Within SCAN, the (11-20) face of trigonal Ga2AlAs3 (P3m1) (8.1 Å thick) is found to have an E_vac − E_VBM of 5.3 eV.

The (100) face of orthorhombic ordered Zr0.5Ti0.5O2 (Pmn21) (3.9 Å thick) was studied in PBEsol, where its E_vac − E_VBM equals 7.6 eV.

Within PBEsol, the (10-10) face of 4H-silicon carbide (5.3 Å film with H-terminated surfaces) is found to have an E_vac − E_VBM of 5.1 eV.

Within PBE, the (110) face of tetragonal ordered Sc0.75In0.25N (P4/mmm) (11.3 Å thick) is found to have an E_vac − E_VBM of 3.9 eV.

The (100) face of O'3-sodium nickel oxide (C2/m) (5.0 Å thick) was studied in PBEsol, where its E_vac − E_VBM equals 6.5 eV.

In experiments on GeSe (orthorhombic layered, Pnma), the ionisation energy is 5.48 eV (XPS). Within PBE0@PBE, a sheet of alpha-GeSe (Pnma) (4 layers) is found to have an E_vac − E_VBM of 5.2 eV.

The (11-20) face of 3R delafossite YCuO2 (7.0 Å thick) was studied in PBEsol, where its E_vac − E_VBM equals 4.0 eV.

Experiment gives TiO2 (phase not stated) an ionisation energy of 7.3 eV. The (100) face of baddeleyite titanium dioxide (14.1 Å thick) was studied in PBEsol, where its E_vac − E_VBM equals 7.6 eV.

The (11-20) face of trigonal CaCd2P2 (P-3m1) (6.4 Å thick) was studied in PBEsol, where its E_vac − E_VBM equals 4.5 eV.

The (100) surface of MgHfTiO5 (C2/m) (10.0 Å film) was studied in HSEsol, where its E_vac − E_VBM equals 8.5 eV.

Within PBEsol, the (001) face of scheelite-type lead tungstate (6.0 Å thick) is found to have an E_vac − E_VBM of 6.1 eV.

Within LDA, a sheet of In5GaTe2Se4 (Cm) (1 layer) (remark: doubtful) is found to have an E_vac − E_VBM of 5.6 eV.

Within HSE06, the (11-20) surface of Ge5Si (P3m1) (8.1 Å film, hydrogen-capped) is found to have an E_vac − E_VBM of 4.9 eV.

The (11-20) face of rhombohedral Li2NbBiO6 (R-3) (10.5 Å thick) was studied in HSE06@PBE, where its E_vac − E_VBM equals 8.4 eV.

Within PBE+D2, a film with its surfaces parallel to the (110) planes of indium arsenide (InAs) (with a thickness of about 13 Å) is found to have an E_vac − E_VBM of 4.9 eV.

The (11-20) surface of RbBa2PCl2 (P-6m2) (8.9 Å film) was studied in PBE0@PBE, where its E_vac − E_VBM equals 3.5 eV.

Within r2SCAN, the (100) face of orthorhombic ordered AlP0.2As0.8 (Imm2) (8.0 Å thick) is found to have an E_vac − E_VBM of 5.7 eV.

A 2D slab of orthorhombic ordered WSe1.5Te0.5 (Pmc21) (layer count 2) was studied in r2SCAN (remark: doubtful), where its E_vac − E_VBM equals 5.4 eV.

Experimentally, the (110) surface of InSb (F-43m) has an ionisation energy of 4.84 eV (single crystal, (110) face, 1x1 surface). Within PBEsol, the (110) face of indium antimonide-I (9.2 Å thick) is found to have an E_vac − E_VBM of 4.6 eV.

A 2D slab of trigonal Mg4H2O5 (P-3m1) (layer count 2) was studied in LDA, where its E_vac − E_VBM equals 3.8 eV.

Experiment gives AlAs (F-43m) an ionisation energy of 6 eV. The (110) face of cubic aluminum arsenide (18.1 Å thick) was studied in PBE, where its E_vac − E_VBM equals 5.2 eV.

A 2D slab of monoclinic ordered Zr0.5Ti0.5PCl (Pm) (layer count 3) was studied in HSE06 (remark: doubtful: the run may have ended in a false, metastable or unconverged electronic or spin state), where its E_vac − E_VBM equals 7.0 eV.

The (001) face of monoclinic La2CdSnO6 (P21/c) (9.0 Å thick) was studied in PBE0@PBE, where its E_vac − E_VBM equals 7.0 eV.

The (11-20) face of trigonal Ga2NAs (P3m1) (5.4 Å thick) was studied in PBEsol, where its E_vac − E_VBM equals 5.1 eV.

The (010) face of orthorhombic ordered Hf0.5Zr0.5O2 (Pmmn) (3.6 Å thick) was studied in revPBE, where its E_vac − E_VBM equals 5.9 eV.

The (11-20) surface of YAlO3 (R-3c) (5.3 Å film) was studied in PBE, where its E_vac − E_VBM equals 6.5 eV.

The (11-20) face of trigonal ordered Mg0.5Cd0.5Se (P3m1) (8.6 Å thick) was studied in PBE, where its E_vac − E_VBM equals 6.1 eV.

The (11-20) face of rhombohedral ordered Hg0.5Zn0.5Se (R3m) (8.3 Å thick) was studied in LDA, where its E_vac − E_VBM equals 5.6 eV.

The (100) surface of BaBiO2Br (I4mm) (8.1 Å film) was studied in SCAN, where its E_vac − E_VBM equals 5.0 eV.

Within LAK, the (10-10) face of hexagonal MgLiP (P-62m) (17.0 Å thick) is found to have an E_vac − E_VBM of 4.0 eV.

Within PBE+D3, a 2D slab of CdI2-type magnesium bromide (layer count 4) is found to have an E_vac − E_VBM of 7.1 eV.

Within PBE+D3(BJ), a 2D slab of monoclinic ordered Mg0.5Zn0.5Cl2 (P2/m) (layer count 2) is found to have an E_vac − E_VBM of 7.9 eV.